First-principles data

formula & space group & case & lab value & theory & remark & result \\
\hline
MgIn2GeO6 & R3 & neutral Mg vacancy, 40-atom cell, from the pure elements & - & r2SCAN & - & formation energy 9.30 eV \\
A15 Mo$_3$Ge & - & Y substitutional on Mo, 1-in-24 replacement & - & PBEsol & - & substitution energy 0.99 eV \\
HfTiAsP & P63mc & - & - & r2SCAN & - & lattice constant a 3.642 Å; lattice constant c 12.20 Å \\
Sc3InGaN5 & Imm2 & (010) surface, 4.5 Å film & - & MS0 & - & electron affinity 2.55 eV \\
NiSi & Pmmn, orthorhombic & Al substitutional on Ni, 1-in-16 replacement & - & rev-vdW-DF2 & - & density of states within about 0.4 eV of the Fermi level 0.351 states/eV per atom \\
Ni$_4$Sr$_3$Ge$_4$ & I$\bar{4}$3m, cubic & neutral missing Sr atom, supercell of 33 atoms & - & r2SCAN & - & density of states within about 0.4 eV of the Fermi level 0.579 states/eV per atom \\
Pt$_3$VS$_2$Se$_6$ & Pm, monoclinic & freestanding sheet, 2 ML & - & rVV10 & - & net magnetic moment 0.08 μB per atom \\
(001) MgRb$_2$Cl$_2$Br$_2$ surface & I4/mmm, tetragonal & 8.4 Å slab & - & PBEsol & - & surface energy 0.08 J/m² \\
(10$\bar{1}$0) NiRbBr$_3$ surface & P6$_3$/mmc, hexagonal & 18.8 Å slab & - & PBEsol+DMFT & not the ground state & largest lasting moment of a d shell in the paramagnet 1.880 μB; largest instantaneous moment of a d shell 1.913 μB \\
stannite ZnCu$_2$GeSe$_4$ & I$\bar{4}$2m, tetragonal & As substitutional on Se, 1-in-16 replacement & - & PET-OMat-S (machine-learned potential) & - & substitution energy 0.86 eV \\
SrCa5Zn4 & P4/mmm & (110) surface, 10.4 Å film & - & r²SCAN+rVV10 & doubtful & density of states within about 0.2 eV of the Fermi level 0.913 states/eV per atom \\
(110) AlNiRuNb surface & F$\bar{4}$3m, cubic & 6.4 Å slab & - & LDA & - & work function 4.62 eV \\
orthorhombic Co$_2$Si & - & - & - & r2SCAN & - & net magnetic moment 0.50 μB per atom \\
WNbS$_3$Se & P2$_1$/m, monoclinic & - & - & HSE06+D3(BJ) & doubtful: it includes the strain energy of another functional's geometry & formation energy -1.03 eV per atom \\
(100) V$_3$Sc$_2$O$_8$ surface & C2/m, monoclinic & 9.9 Å slab & - & r2SCAN & - & ionization potential 1.66 eV \\
(100) Rh$_2$ScSi$_2$ surface & I4/mmm, tetragonal & 7.9 Å slab & - & PBEsol & - & work function 4.52 eV \\
(010) Ga$_2$Ru$_2$La$_2$C surface & C2/m, monoclinic & 10.6 Å slab & - & HSE06 & - & density of states within about 0.2 eV of the Fermi level 0.454 states/eV per atom \\
SrAg6Zn6 & C2/m & - & - & HSEsol & - & density of states within about 0.4 eV of the Fermi level 0.279 states/eV per atom \\
Ba5CrN5 & C2/m & As substituting for N (site 1 of 3), 1 in 20 & - & LDA & doubtful: it includes the strain energy of another functional's geometry & substitution energy 0.43 eV \\
(100) Sn$_2$Ta surface & Fddd, orthorhombic & 4.2 Å slab & - & PBEsol & - & work function 4.16 eV \\
NiRh$_3$La$_2$ & R$\bar{3}$m, rhombohedral & Ag substitutional on Rh, 1-in-12 replacement & - & r2SCAN & - & lattice constant a 5.495 Å; lattice constant c 12.57 Å; mean distance from the doped site to its 12 nearest neighbours 2.964 Å; change in volume per atom 1.168 % \\
NbSn2PtTe4Se4 & P2/m & - & - & HSE06+D3(BJ) & - & calculated band gap 0.00 eV \\
SrMnRhGe2 & - & (100) film, about 8 Å thick, with Fe for the outermost Mn & - & r2SCAN & - & net magnetic moment 0.58 μB per atom \\
ordered Ta$_{0.5}$Nb$_{0.5}$N & P$\bar{6}$2m, hexagonal & - & - & PET-OMat-S (machine-learned potential) & - & elastic constant C44 197.6 GPa; Poisson's ratio (Hill average) 0.229; longitudinal speed of sound in a polycrystal 7.426 km/s; transverse speed of sound in a polycrystal 4.402 km/s; elastic Debye temperature 651.9 K \\
(100) Pb$_4$Mg$_3$Se$_7$ surface & C2/m, monoclinic & 8.3 Å slab & - & vdW-DF2 & - & ionization potential 5.10 eV \\
Cr$_2$MnSrO$_8$ & P$\bar{3}$, trigonal & vanadium substitutional on Cr, 1-in-6 replacement & - & AM05 & not the ground state & net spin moment of the cell 14 μB; largest spin moment on one atom 3.842 μB \\
wolframite-type MoMgO$_4$ & P2/c, monoclinic & Au substitutional on Mg, 1-in-4 replacement & MoMgO4 (C2/m): optical gap 4.97 eV (the energy at which the edge's Urbach tails converge, from 100 to 500 K, by optical absorption, on a single crystal) & LAK & - & calculated widest gap near the Fermi level 0.993 eV; calculated gap between filled and empty levels 0.000 eV \\
Ti$_2$FeSi$_2$ & C2/m, monoclinic & - & - & r2SCAN & doubtful: the average over energy may be far from the value at the Fermi level itself, and can even change the other way & density of states within about 0.4 eV of the Fermi level 0.597 states/eV per atom \\
CuMo$_2$Ti$_3$ & P4/mmm, tetragonal & neutral Cu on the Mo site, supercell of 24 atoms & - & r2SCAN & - & mean outward shift of the defect site's first shell of neighbours 0.009 Å; largest shift of a host atom 0.026 Å \\
(100) Ga$_6$PAs$_5$ surface & C2, monoclinic & 6.0 Å slab & - & PET-OMat-S (machine-learned potential) & - & surface energy 0.59 J/m² \\
(010) WTi$_2$ surface & P2$_1$/m, monoclinic & 6.7 Å slab & - & HSE06 & doubtful: it includes the strain energy of another functional's geometry & surface energy 2.38 J/m² \\
AlRhU & P$\bar{6}$2m, hexagonal & Ir substitutional on Rh (next to 6 Al and 3 U), 1-in-9 replacement & - & HSE06 & doubtful: it includes the strain energy of another functional's geometry & substitution energy -0.16 eV \\